Calculated properties

Ag3SbS4 (Pmn2_1)
functional: DD-r²SCANH with spin-orbit coupling
computed energy gap: 1.26 eV

V6C5 (P3112), (2-1-14) surface
functional: DFT-r2SCAN
work function Φ: 4.12 eV

AgDySb2 (P4/nmm)
functional: r²SCAN+rVV10
theoretical density: 8.91 g/cc
decomposition energy ΔEd (compound minus competing phases): -27 meV/atom
electronic density of states at the Fermi level N(EF): 0.27 per eV per atom

NbSe4 (P4/mcc), (210) surface
functional: DFT-r2SCAN
work function Φ: 4.64 eV

CaFeF5 (P21/c)
functional: r²SCAN+U
bulk modulus B0: 56 GPa

CdGeSbP (Cc)
functional: DFT-HSE06
computed energy gap: 0.79 eV

YSb3Te6 (P2_1/m)
functional: r²SCAN+rVV10
minimum site-exchange energy of two unlike atoms: 0.19 eV

Bi3SbS6 (R3m)
functional: HSE06+D3
volume per atom: 24.4 A^3/atom

inverse perovskite SnCa3O, no spin
functional: r²SCAN+rVV10
theoretical density: 3.83 g/cc
cohesive energy (E_coh): 4.44 eV atom⁻¹

Bi2OSe2 (P4/nmm)
functional: r²SCAN+D4
volume per atom: 24.0 A^3/atom

Mn2Ge (Pnma)
functional: DFT-r2SCAN
volume per atom: 15.1 A^3/atom

ReW2Ti (Immm), (0 1 1) slab
functional: DFT-r2SCAN
surface energy σ: 3.57 J m-2

Ag4In4PoO4(SeO4)7 (Cm)
functional: r²SCANh
computed band gap including spin-orbit coupling: 1.41 eV
theoretical density: 5.06 g/cc
decomposition energy ΔEd (compound minus competing phases): 56 meV/atom

SnCuAgTe3 (Cc)
functional: r²SCAN+rVV10
formation enthalpy: -0.14 eV atom⁻¹

NiPr2BaO5 (Immm)
functional: r²SCAN+U+rVV10
remark: 4f moments left out
net spin moment: 0.00 μ_B/atom

Th7Te12 (P-6)
functional: r²SCAN+rVV10
volume per atom: 31.1 A^3/atom

chalcopyrite cadmium tin diphosphide (I-42d)
functional: a fit to the RPA's screening (on r²SCAN's bands)
range-separation parameter of the model dielectric function: 1.19 Å⁻¹

hexagonal Pd2Ge (P-62m), interstitial Si
functional: DFT-r2SCAN
total magnetic moment of the cell with one extra Si atom relative to the pristine cell: 0.00 μ_B

NaBa4Al2B8O18Cl3 (P42nm)
functional: an estimate of Ce³⁺'s light (PBEsol ΔSCF and a learned potential's force constants)
estimated Stokes shift of the Ce³⁺ emission: 0.31 eV
estimated FWHM of each of the two Ce³⁺ emission bands at 300 K: 217 meV

Cd2Sn2Sb3As (C2), (110) surface
functional: RPBE
remark: relaxed again to a volume 9% larger than its try's
*CO adsorption energy ΔE from RPBE: -0.04 eV
*COOH adsorption energy ΔE from RPBE: 0.08 eV
ΔE_CO* − ΔE_COOH* calculated with RPBE: -0.12 eV

Ir3MnCs12F28 (Immm), (1 1 0) slab
functional: DFT-r2SCAN
remark: perhaps lowered by a distortion
surface energy σ: 0.29 J m-2

SrBi4Te7 (P-3m1)
functional: DFT-HSE06
computed energy gap: 0.80 eV

RuTmCe (Pnma), (0 0 1) slab, slab: large
functional: DFT-r2SCAN
H2O adsorption energy using the regularized-restored SCAN (r²SCAN) functional: -0.99 eV
NH3 adsorption energy using the regularized-restored SCAN (r²SCAN) functional: -1.01 eV
E_ads(H2O) − E_ads(NH3) (r2SCAN): 0.019 eV

IrCo4 (I4/m)
functional: DFT-r2SCAN
theoretical density: 12.06 g/cc
decomposition energy ΔEd (compound minus competing phases): 23 meV/atom
cohesive energy (E_coh): 5.18 eV atom⁻¹
electronic density of states at the Fermi level N(EF): 0.72 per eV per atom